Calculations on In2S2Se (space group Immm) with PBEsol (remark: doubtful) yield a mean electronic relative permittivity of 12.18 and a long-wavelength refractive index (mean over directions) of 3.490. Calculations on YLa3O4F4 (space group I4mm) with SevenNet-l3i5+D3(BJ) (machine-learned potential) yield a transverse speed of sound in a polycrystal of 2.742 km/s and an elastic Debye temperature of 367.5 K. With LDA, we obtain for the Y-Ag-Al compound YAgAl (space group P-62m) (on the lattice of YCuAl) a theoretical band gap of 0.00 eV. With BEEF-vdW, we obtain for tantalum vanadium carbide (Ta3VC4) (space group Pm-3m) a bulk modulus of 314 GPa. Calculations on Sn2WMoTe8 (space group P3m1) with PBEsol yield a density of states within about 0.4 eV of the Fermi level of 0.372 states/eV per atom. Calculations on cesium rhodium fluoride (Cs3RhF6) (space group R-3) with r2SCAN yield a mean electronic relative permittivity of 2.443, a long-wavelength refractive index (mean over directions) of 1.563 and a birefringence (extraordinary less ordinary index) of 0.005. With r2SCAN, we obtain for ScCdAsSe (space group R3m) a volume of 28.5 Å³ per atom. Calculations on cesium gallium fluoride (Cs3GaF6) (space group P-1) with PBEsol yield a volume of 20.4 Å³ per atom. As measured, Cs3GaF6 (Fm-3m) has a volume of 21.08 Å³/atom (diffraction). With PBEsol, we obtain for TaVN (space group P31m) a volume of 11.7 Å³ per atom. Calculations on cesium beryllium arsenide (Cs4BeAs2) (space group R-3m) with PBEsol yield an elastic constant C13 of 5.93 GPa, an elastic constant C33 of 33.14 GPa, an elastic constant C44 of 4.66 GPa, a Poisson's ratio (Hill average) of 0.303, a longitudinal speed of sound in a polycrystal of 2.397 km/s and a transverse speed of sound in a polycrystal of 1.275 km/s. With PBEsol, we obtain for calcium magnesium oxide (Ca3MgO4) (space group Cmmm) a mean electronic relative permittivity of 3.799 and a long-wavelength refractive index (mean over directions) of 1.949. Calculations on the Ca-Al compound CaAl4 (space group I4/mmm) with LAK yield a formation energy of -0.21 eV per atom. Calculations on CuAgAl2Te4 (space group I-4) with PET-OMAD-S (machine-learned potential) yield a formation energy of -0.27 eV per atom. Calculations on NbCaNO2 (space group P4mm) with SCAN+rVV10 yield a volume of 13.4 Å³ per atom. Calculations on the Ti-Cd-In compound Ti10CdIn (space group C2/m) with PET-OMat-S (machine-learned potential) yield a volume of 17.9 Å³ per atom. With TASK, we obtain for Sr2CsO6I (space group R3) an electron effective mass of 1.38 electron masses.